Task: estimate the optPBE-vdW result for Hg3ZnSe2Te2 in R3m.
Answer: cell volume per atom 32 Å³/atom

Q: What does rev-vdW-DF2 give for Br3 Ca1 Li1 in R3c?
A: The cell volume per atom is 28 Å³/atom.

Q: What does HSE06 hybrid DFT give for Al4 Ni1 Pb1 in P4/mmm?
A: The cell volume per atom is 19 Å³/atom.

Q: What does WC give for Cr2 W1 in Fmmm?
A: The cell volume per atom is 13 Å³/atom.

Q: What does r2SCAN meta-GGA give for Cl2 Cs1 In1 in C2/c?
A: The cell volume per atom is 37 Å³/atom.

Q: What does PET-MAD-S 1.6+D3(BJ) (machine-learned potential) give for Cd1 Hg3 Se1 Te3 in Pmm2?
A: The cell volume per atom is 33 Å³/atom.

Task: estimate the DFT (PBEsol) result for MoP in P63/mmc.
Answer: cell volume per atom 14 Å³/atom
Experiment gives MoP (P-6m2) a volume of 14.35 Å³/atom (diffraction).

Task: estimate the r2SCAN meta-GGA result for K2 Pt1 S2 in Cmc21.
Answer: cell volume per atom 25 Å³/atom
Measurements on K2 Pt1 S2 (Immm) find a volume of 23.82 Å³/atom (diffraction).

Q: What does vdW-DF give for Cd1 N2 Si1 in I-42d (P = 20 GPa)?
A: The cell volume per atom is 11 Å³/atom.

Q: What does TM give for Ge1 Ti1 Zr1 in P4/nmm?
A: The cell volume per atom is 18 Å³/atom.

Q: What does MACE-MPA-0 (machine-learned potential) give for Al1 As6 In6 Sb1 in R3m?
A: The cell volume per atom is 30 Å³/atom.

Task: estimate the r2SCAN meta-GGA result for Ru1 Ti2 Zn1 in P4/mmm.
Answer: cell volume per atom 15 Å³/atom

Task: estimate the rVV10 result for In1 La2 Sb1 Te6 in Cm.
Answer: cell volume per atom 38 Å³/atom

Q: What does OFR2 give for Li1 N1 O1 Ti1 in Pmmn?
A: The cell volume per atom is 9 Å³/atom.

Q: What does DFT-LDA give for C1 Hf1 N3 Nb3 in Pm-3m?
A: The cell volume per atom is 11 Å³/atom.

Task: estimate the vdW-DF-cx result for Ag1 Ga1 Mg2 O4 in I-42m.
Answer: cell volume per atom 13 Å³/atom

Q: What does MACE-MPA-0 (machine-learned potential) give for Sr6ZrO8 in Fm-3m (+4.5% uniaxial strain along [111])?
A: The cell volume per atom is 18 Å³/atom.

Task: estimate the DFT (PBEsol) result for Lu1 Sc1 Te1 in P4/nmm.
Answer: cell volume per atom 23 Å³/atom

Q: What does SG4 give for MgZnBe2Se4 in I-4?
A: The cell volume per atom is 20 Å³/atom.

Task: estimate the DFT-LDA result for Mo2 Nb1 Ti1 in Pm.
Answer: cell volume per atom 16 Å³/atom

Q: What does HISS give for SrCu2SiS4 in I-42m (+3.6% biaxial strain in the (001) plane)?
A: The cell volume per atom is 20 Å³/atom.

Q: What does r2SCAN meta-GGA give for Ge2 O8 Si1 Sn1 in P-4?
A: The cell volume per atom is 17 Å³/atom.

Task: estimate the MACE-MPA-0 (machine-learned potential) result for ilmenite-type MgSnO3 in R-3.
Answer: cell volume per atom 12 Å³/atom

Task: estimate the r2SCAN meta-GGA result for Ge4 Hf1 Nb2 V4 Zr1 in I4mm.
Answer: cell volume per atom 16 Å³/atom